Calculated properties

LaZnInGa2 [Imm2], on the lattice of LaAuInGa2
functional: BLYP
average DOS within approximately ±0.2 eV of the Fermi level: 0.408 states/eV per atom

Ba2SiO4 (barium orthosilicate) [Fddd]
functional: DFT (PBEsol)
remark: without LO-TO splitting
highest Γ-point phonon frequency: 855 cm-1
experiment: Ba2SiO4 (Pnma): highest zone-centre phonon = 910 cm⁻¹ (powder, Raman)